{"compound": "orthorhombic perovskite SrZrO3", "space_group": "Pnma", "system": "(001) biaxial strain, ε = +2%", "method": "r2SCAN+D3(BJ)-ATM+SOC", "volume [Å³/atom]": 14, "measured": "unstrained SrZrO3 (Pnma): volume 13.79 Å³/atom (diffraction)"}
{"compound": "BaCa2PAs", "space_group": "P4mm", "method": "HSE06", "volume [Å³/atom]": 36}
{"compound": "K2Pt3Se4", "space_group": "Fmmm", "method": "PBEsol", "volume [Å³/atom]": 26}
{"compound": "In2Al3P5", "space_group": "R3m", "method": "GFN1-xTB (tight binding)", "volume [Å³/atom]": 23}
{"compound": "MoIr2Ga", "space_group": "P4/mmm", "method": "BEEF-vdW", "volume [Å³/atom]": 15}
{"compound": "Al4NP3", "space_group": "Amm2", "system": "(001) biaxial strain, ε = -0.75%", "method": "GFN1-xTB (tight binding)", "volume [Å³/atom]": 19}
{"compound": "ScPt2Zn3", "space_group": "P6/mmm", "system": "(0001) biaxial strain, ε = +0.5%", "method": "HSE06", "volume [Å³/atom]": 16}
{"compound": "GeO2", "space_group": "P1", "method": "HSE06", "volume [Å³/atom]": 20, "measured": "GeO2 (P42/mnm): volume 9.26 Å³/atom (diffraction)"}
{"compound": "MoPt3", "space_group": "Pm-3m", "method": "r2SCAN", "volume [Å³/atom]": 15}
{"compound": "MgBr2", "space_group": "R-3m", "method": "optPBE-vdW", "volume [Å³/atom]": 28}
{"compound": "ZrTi5O3", "space_group": "P31m", "method": "HSE06", "volume [Å³/atom]": 13}
{"compound": "BaPdO3", "space_group": "P63mc", "system": "+1.2% uniaxial strain along [11-20]", "method": "PBEsol", "volume [Å³/atom]": 15}
{"compound": "Cd3Te2Cl2", "space_group": "I213", "method": "mBEEF", "volume [Å³/atom]": 32}
{"compound": "ordered Mo0.375W0.625", "space_group": "I-4m2", "method": "PET-OMAD-S (machine-learned potential)", "volume [Å³/atom]": 16}
{"compound": "HfNbV2C4", "space_group": "Pmm2", "method": "PBEsol", "volume [Å³/atom]": 10}
{"compound": "ordered BeSn0.5Ge0.5As2", "space_group": "I-4", "system": "(001) biaxial strain, ε = -1%", "method": "mBEEF", "volume [Å³/atom]": 21}
{"compound": "ordered ZrTa0.5Nb0.5O4F", "space_group": "P2", "method": "r2SCAN", "volume [Å³/atom]": 13}
{"compound": "TeS", "space_group": "P1", "system": "(001) biaxial strain, ε = -3%", "method": "PBEsol", "volume [Å³/atom]": 25}
{"compound": "LaVO4", "space_group": "I41/a", "system": "under an applied pressure of 1.5 GPa", "method": "PBEsol", "volume [Å³/atom]": 13, "measured": "LaVO4 (P21/c) at ambient pressure: volume 13.91 Å³/atom (diffraction)"}
{"compound": "Mg2Pb3S3Se2", "space_group": "R-3m", "method": "LDA", "volume [Å³/atom]": 23}
{"compound": "SrPdIn", "space_group": "C2/m", "method": "PBEsol", "volume [Å³/atom]": 25}
{"compound": "Sc6RuP2", "space_group": "P-62m", "method": "HSE06", "volume [Å³/atom]": 19}
{"compound": "NiPt2Fe", "space_group": "P4/mmm", "method": "PET-OMat-S (machine-learned potential)", "volume [Å³/atom]": 14}
{"compound": "SrV2O6", "space_group": "C2/m", "system": "(010) biaxial strain, ε = +0.8%", "method": "r2SCAN", "volume [Å³/atom]": 13, "measured": "unstrained SrV2O6 (Pnma): volume 12.49 Å³/atom (diffraction)"}